r2SCAN meta-GGA gives magnesium metasilicate post-perovskite (space group Cmcm, no. 63) (at p = 1.5 GPa) a volume of 8.1 Å³ per atom. When MgSiO3 (Pbca) at ambient pressure is measured, the volume is 10.43 Å³/atom (diffraction). SCAN+rVV10 gives Cd<sub>2</sub>Zn<sub>3</sub>Te<sub>5</sub> (space group I-4m2, no. 119) a hole mass (harmonic mean over directions) of 0.195 m_e.